Simulation summary

SevenNet-0 (machine-learned potential) predicts that Ta₂CO [P6̄m2] (remark: without LO-TO splitting) has an ω_max(Γ) of 468 cm^-1.
DFT (PBEsol) gives CdTiPAs [R3m] (+1% biaxial strain in the (0001) plane) (remark: without LO-TO splitting) an ω_max(Γ) of 426 cm^-1.
DFT (PBEsol) gives 4H-ZnS [P63mc] (-0.8% biaxial strain in the (0001) plane) (remark: without LO-TO splitting) an ω_max(Γ) of 342 cm^-1. Experiment gives unstrained ZnS (F-43m) a highest zone-centre phonon of 278 cm⁻¹ (at 16 K, by Raman scattering).
PET-OMat-S (machine-learned potential) predicts that a 2D form of MoSeTe (remark: without LO-TO splitting) has an ω_max(Γ) of 314 cm^-1.
PET-OMAD-S (machine-learned potential) gives Cs₂CuScCl₆ [P3̄m1] (remark: without LO-TO splitting) an ω_max(Γ) of 301 cm^-1.
MACE-MPA-0 (machine-learned potential) gives Hf3TiB4 [Cmmm] (remark: without LO-TO splitting) an ω_max(Γ) of 501 cm^-1.
PET-MAD-S 1.6+D3(BJ) (machine-learned potential) gives Ta₃SeI₇ [P6₃mc] (at 8 GPa) (remark: without LO-TO splitting) an ω_max(Γ) of 305 cm^-1.
PET-OMat-S (machine-learned potential) gives a 2D form of SnSe (tin selenide) (remark: without LO-TO splitting) an ω_max(Γ) of 195 cm^-1.
PET-OMat-S (machine-learned potential) gives InGaAl₅As₇ [Cm] (remark: without LO-TO splitting) an ω_max(Γ) of 357 cm^-1.
Tersoff (force field) predicts that SiGe [P1] (at 2.5 GPa) (remark: doubtful: it relaxed to a cell whose proportions differ from the given one's by over 8%; without LO-TO splitting) has an ω_max(Γ) of 598 cm^-1. As measured, Si0.5Ge0.5 (diamond-type random alloy, Fd-3m) has a highest zone-centre phonon of 490 cm⁻¹ (film, 300 K, Raman scattering).
MACE-MPA-0 (machine-learned potential) gives YSc₃In₂N₆ [Cm] (remark: without LO-TO splitting) an ω_max(Γ) of 571 cm^-1.
SevenNet-0 (machine-learned potential) predicts that Zr2CSe MAX phase [P63/mmc] (remark: without LO-TO splitting) has an ω_max(Γ) of 415 cm^-1.
DFT (PBEsol) predicts that ZrSiO₄ (zirconium silicate) [Cmmm] (remark: without LO-TO splitting) has an ω_max(Γ) of 832 cm^-1. Measurements on ZrSiO4 (zircon, tetragonal, I41/amd) find a highest zone-centre phonon of 1008 cm⁻¹ (Raman spectroscopy).
DFT (PBEsol) gives Al₃P₂As [Imm2] (remark: without LO-TO splitting) an ω_max(Γ) of 431 cm^-1.
DFT (PBEsol) gives ordered Cd₀.₅Zn₀.₅Te [P3m1] (remark: without LO-TO splitting) an ω_max(Γ) of 175 cm^-1.
DFT (PBEsol) gives Li₃SbTe₄ [Pm3̄m] (remark: without LO-TO splitting) an ω_max(Γ) of 284 cm^-1.